Calculated properties

Al<sub>3</sub>Ir<sub>2</sub>Mg (space group P4/mmm)
functional: MACE-MPA-0 (machine-learned potential)
remark: without LO-TO splitting
highest zone-center phonon: 342 cm⁻¹

GaLiTe<sub>2</sub> (space group I4/mcm)
functional: GGA-PBEsol
remark: without LO-TO splitting
highest zone-center phonon: 228 cm⁻¹
experiment: GaLiTe2 (I-42d): highest zone-centre phonon = 340 cm⁻¹ (Raman and infrared spectra)

PbSn<sub>2</sub>Si (space group P3m1)
functional: PET-OMat-S (machine-learned potential)
remark: without LO-TO splitting
highest zone-center phonon: 392 cm⁻¹

RuNbTa<sub>2</sub> (space group P4/mmm)
functional: GGA-PBEsol
remark: without LO-TO splitting
highest zone-center phonon: 254 cm⁻¹

AgSc<sub>3</sub>Lu<sub>2</sub>Se<sub>8</sub> (space group R3m)
functional: GGA-PBEsol
remark: without LO-TO splitting
highest zone-center phonon: 281 cm⁻¹

Sc<sub>2</sub>Se<sub>3</sub> (space group Pnma), +1.5% biaxial strain in the (001) plane
functional: SevenNet-0 (machine-learned potential)
remark: without LO-TO splitting
highest zone-center phonon: 242 cm⁻¹

hexagonal LiO (space group P63/mmc), -1.5% uniaxial strain along [11-20], other dimensions held
functional: GGA-PBEsol
remark: without LO-TO splitting
highest zone-center phonon: 830 cm⁻¹
experiment: unstrained LiO (P63/mmc): highest zone-centre phonon = 790 cm⁻¹ (powder, Raman)

AlSiO3 (space group P-31m)
functional: GGA-PBEsol
remark: without LO-TO splitting
highest zone-center phonon: 906 cm⁻¹